DFT results

barium zinc iodide Ba2Zn3I (space group R-3m)
functional: r²SCAN+rVV10
mean atomic volume: 33.0 Å³ per atom

thallium lead oxide TlPbO3 (space group R3c)
functional: r²SCAN
current spin polarization (I_maj − I_min)/(I_maj + I_min): 0.0 %
smallest unscreened plasma frequency for any polarisation direction: 2.15 eV
highest Drude plasma frequency along any direction: 2.50 eV
ρ0λ: 32.6 10⁻¹⁶ Ω m²
ρλ along the best axis: 28.6 10⁻¹⁶ Ω m²
ρλ figure of merit along the least favorable axis: 35.0 10⁻¹⁶ Ω m²

H4I3NNa2 (space group Cm)
functional: r²SCAN+rVV10
remark: without LO-TO splitting
ω_max(Γ): 3492 cm^-1

silver oxide AgO2 (space group Pnnm)
functional: r²SCAN
formation enthalpy: 0.02 eV/atom

Ta-Au-Al compound Ta6AuAl (space group Pm-3)
functional: r²SCAN
density: 15.53 g/cm3
energy relative to competing phases: 54 meV atom⁻¹
cohesive energy of the solid: 6.96 eV/atom
total density of states (TDOS) at EF: 1.39 per eV per atom

Br4CsISn2 (space group I4/mcm)
functional: r²SCAN+rVV10
mean atomic volume: 36.5 Å³ per atom

Ge10I2Pb2Te11 (space group R-3m), no spin
functional: r²SCAN+rVV10
mean atomic volume: 28.5 Å³ per atom

ordered Zr0.875Ti0.125O2 (space group P1)
functional: r²SCAN
formation enthalpy: -3.65 eV/atom

Ba2CaWO6 (space group Fm-3m)
functional: r²SCAN
electron density-of-states effective mass: 2.25 m0
m*e along the lightest axis: 0.88 m0
electron effective mass in the heaviest direction: 0.88 m0
CB to CB+1 separation ΔE at the CBM k-point: 1.26 eV
hole DOS mass: 8.05 m0
smallest principal effective mass of holes: 2.52 m0

Ca5Sb3H (space group Pnma)
functional: the Wannier-Mott model (on r²SCAN's masses and permittivity)
exciton radius in the hydrogenic Wannier-Mott model: 11.0 Å
exciton binding energy in the hydrogenic Wannier model: 0.074 eV

radium barium nitride RaBa3N (space group Pmma), no spin
functional: r²SCAN
mean atomic volume: 53.3 Å³ per atom

zirconium telluride ZrTe3 (space group P21/m)
functional: r²SCAN+rVV10
density: 6.67 g/cm3
energy relative to competing phases: -16 meV atom⁻¹
cohesive energy of the solid: 4.20 eV/atom
total density of states (TDOS) at EF: 0.30 per eV per atom
expt.: density = 6970 kg/m³

hafnium telluride HfTe3 (space group P21/m)
functional: r²SCAN+rVV10
theoretical bandgap: 0.00 eV

AgNO3 (space group R3c)
functional: r²SCAN+rVV10
mean atomic volume: 12.0 Å³ per atom
expt.: AgNO3 (Pbca): volume = 12.97 Å³/atom (diffraction)

rubidium gallium oxide RbGaO2 (space group Pna21)
functional: r²SCAN
ε∞ (r2SCAN): 3.03

KCaI3 (space group R-3)
functional: HSE06
theoretical minimum direct energy gap: 5.30 eV
bandgap calculated with spin–orbit coupling (SOC): 4.94 eV

Pd-Au compound PdAu2 (space group Immm)
functional: r²SCAN
mean atomic volume: 16.6 Å³ per atom

thallium silver selenide TlAgSe (space group F-43m)
functional: r²SCAN+rVV10
mean atomic volume: 25.3 Å³ per atom
expt.: TlAgSe (Pnma): volume = 25.11 Å³/atom (diffraction)

orthorhombic CaGe2O5
functional: r²SCAN
clamped-ion dielectric permittivity ε(∞): 3.65
lowest zone-center optical phonon frequency: 122 cm^-1
top of the phonon spectrum at Γ with the LO–TO correction applied: 793 cm^-1

BaCN2 (space group R-3m), window: 120 400
functional: PBEsol
Raman shift of the strongest line from 120 to 400 cm⁻¹: 212 cm^-1
Raman efficiency of the most intense line between 120 and 400 cm⁻¹: 990.7 10⁻⁹ per cm and steradian
Raman efficiency summed over all non-longitudinal modes between 120 and 400 cm⁻¹: 990.7 10⁻⁹ per cm and steradian
integrated intensity of the strongest Raman peak between 120 and 400 cm⁻¹ relative to the whole spectrum: 87 %
highest Γ-point phonon frequency without LO–TO splitting: 1986 cm^-1
expt.: BaCN2 (tetragonal, I4/mcm): highest zone-centre phonon = 1960 cm⁻¹ (powder, FT-IR)

layered LiO2Rh
functional: r²SCAN
formation enthalpy: -1.43 eV/atom

ordered Sr0.5Ca0.5Al2As2 (space group P-3m1)
functional: r²SCAN+rVV10
mean atomic volume: 23.8 Å³ per atom

Mg-In compound Mg2In (space group Pnma)
functional: r²SCAN
formation enthalpy: -0.12 eV/atom

ZrNbFe3Co (space group R3m)
functional: r²SCAN
mean atomic volume: 14.2 Å³ per atom

CsRbLiAlH6 (space group F-43m)
functional: r²SCAN+rVV10
magnetic moment: 0.00 μB/atom

TiBr2F2 (space group I4/mmm)
functional: HSE06
theoretical bandgap: 1.80 eV

LiInO2 (space group I41/amd)
functional: r²SCAN+rVV10
magnetic moment: 0.00 μB/atom

Cs2In2O16Te6 (space group P-1)
functional: HSE06
remark: without LO-TO splitting
ω_max(Γ): 814 cm^-1

potassium niobium tungsten oxide KNbWO6 (space group Ima2)
functional: HSE06
theoretical minimum direct energy gap: 4.75 eV
density: 4.84 g/cm3

barium titanium oxide Ba2TiO4 (space group I4/mmm)
functional: HSE06
mean atomic volume: 15.2 Å³ per atom
expt.: Ba2TiO4 (P21/c): volume = 17.65 Å³/atom (diffraction)

lithium magnesium palladium antimonide LiMgPd2Sb2 (space group I-42d)
functional: r²SCAN
minimum plasma energy over polarizations: 6.25 eV
α_sol (flat surface): 25 %
−ε′/ε″ (633 nm): 4.38
R at 633 nm: 87 %
visible light transmission (VLT) at 10 nm film thickness: 78 %

bismuth bromide BiBr3 (space group R-3)
functional: HSE06+D3
theoretical minimum direct energy gap: 3.50 eV
density: 5.50 g/cm3
expt.: BiBr3 (P21/c): density = 5.72 g/cm³ (298 K)